Simulation summary

According to AM05, a (100)-oriented surface of beta-ZrSi (5.6 Å slab) (remark: doubtful: it includes the strain energy of another functional's geometry) has a surface energy σ of 2.6 J m⁻². According to SCAN+rVV10, a (100)-oriented surface of orthorhombic In3SbTe2 (Immm, no. 71) (6.5 Å slab) has a near-Fermi-level density of states (DOS, window half-width ≈ 0.2 eV) of 0.527 states/eV per atom. According to r²SCAN+SOC, orthorhombic La2Rh4AgSn3 (C222, no. 21) has a near-Fermi-level density of states (DOS, window half-width ≈ 0.4 eV) of 0.557 states/eV per atom. At the r²SCAN+rVV10 level, a (001)-oriented surface of orthorhombic CoGa2 (Cmcm, no. 63) (22.4 Å slab) shows a surface energy σ of 1.8 J m⁻². According to rev-vdW-DF2, a (11-20)-oriented surface of trigonal Hf3TiP4 (P3m1, no. 156) (5.4 Å slab) has a WF of 4.5 eV. At the PET-MAD-S 1.6 (machine-learned potential) level, hexagonal La3CSb (P63/mmc, no. 194) (remark: without LO-TO splitting) shows a maximum zone-center phonon frequency (no LO-TO splitting) of 519 1/cm. According to r²SCAN+D3(BJ)-ATM, a neutral O interstitial in In3Ga2Al3P8 (Pm) (32-atom cell, from the pure elements) has a formation energy of -2.1 eV. At the LDA level, the Pb_Ga defect (site 1 of 8) in trigonal Ga8TeSe4S3 (P3m1, no. 156) (sublattice concentration 1/24) (remark: doubtful: it includes the strain energy of another functional's geometry) shows an energy of substitution of 1.6 eV. At the r²SCAN level, Ta substituting for Nb in NbMnFeAl (F-43m) (1 in 8) shows a lattice constant a of 6.141 Å, an average distance from the impurity site to the 8 nearest atoms of 2.655 Å and a per-atom volume change ΔV/V_0 of -0.160 %. According to HSE06, a (11-20)-oriented surface of rhombohedral InGa4P5 (R3m, no. 160) (3.9 Å slab) has an electron affinity χ of 3.4 eV. According to r²SCAN, the Te_As defect (site 2 of 3) in orthorhombic Ga4AlP2As3 (Imm2, no. 44) (sublattice concentration 1/15) has a lattice constant a of 3.975 Å, a lattice constant b of 3.981 Å, a lattice constant c of 27.91 Å, an average distance from the impurity site to the 4 nearest atoms of 2.676 Å and a per-atom volume change ΔV/V_0 of 1.522 %. At the SevenNet-0 (machine-learned potential) level, the (101) surface of HfMnAu4 (P4/mmm) (9.6 Å film) shows a surface energy σ of 1.2 J m⁻². According to r²SCAN, a (100)-oriented surface of tetragonal Ta5Mo4 (I4/mmm, no. 139) (9.6 Å slab) has an average nearest-neighbor distance of 2.690 Å, a separation of the film's two opposite outermost atomic planes of 8.174 Å and a smallest interatomic separation of 2.574 Å. At the vdW-DF level, the Cr_Mo defect (site 4 of 5) in orthorhombic W3Mo5 (Pmm2, no. 25) (20% Cr doping) shows a near-Fermi-level density of states (DOS, window half-width ≈ 0.4 eV) of 0.654 states/eV per atom. According to HSE06, the (110) surface of Mg2SSe (I-42d) (8.2 Å film) has an electron affinity χ of 3.0 eV. Experiment gives GaP (F-43m) a band gap of 2.25 eV (zincblende, 300 K). According to HSE06, zinc-blende GaP (F-43m) has a computed widest gap in the density of states around E_F of 2.345 eV and a computed gap between the highest occupied and lowest unoccupied levels of 2.345 eV. At the N12 level, monoclinic Mn2CrCo6Ge3 (C2/m, no. 12) (remark: doubtful: it includes the strain energy of another functional's geometry) shows an E_mix (ref. MnCo2Ge and CrCo2Ge, both P4/mmm) of 3.359 meV/atom. At the GGA-PBEsol level, O substituting for N (site 1 of 2) in Al4N3P (Cmc21) (1 in 18) shows a total magnetization of the cell of 1 Bohr magnetons and a largest atomic spin magnetic moment of 0.077 Bohr magnetons. As measured, SnCl2 (Pnma) has an ionisation energy of 6.6 eV (film, UPS). According to r²SCAN, an atomically thin sheet of monoclinic SnCl2 (C2/m, no. 12) (layer number N = 1) (remark: doubtful: the cells may differ in a second way, such as a distortion that only some of them made, so their differences needn't come from the stated change) has an ionization potential of 6.5 eV. According to r²SCAN+rVV10, the Mo_Ti defect in tausonite (SrTiO3) (sublattice concentration 1/8) (remark: doubtful: the moment doesn't fit the electron count, so bands are partly filled on this k-mesh) has a total magnetization of the cell of 1.333 Bohr magnetons and a largest atomic spin magnetic moment of 0.636 Bohr magnetons. At the SG4 level, the Cd_Zn defect in triclinic La13Zn2 (P-1, no. 2) (sublattice concentration 1/4) (remark: doubtful: it includes the strain energy of another functional's geometry) shows an energy of substitution of 0.0 eV. At the SOGGA level, tetragonal Nb5Te4 (I4/m, no. 87) shows a computed energy band gap of 0.0 eV. Measurements on UTcC2 (Pnma) find a = 5.4, b = 3.22, c = 10.9 Å (on the paper's own axes). At the r²SCAN level, orthorhombic UTcC2 (Pnma, no. 62) shows a lattice constant a of 5.589 Å, a lattice constant b of 3.155 Å and a lattice constant c of 11.01 Å. According to GGA-PBEsol, the N_O defect in a sheet of NiO2 (sublattice concentration 1/24) (remark: doubtful) has a computed widest gap in the density of states around E_F of 0.666 eV.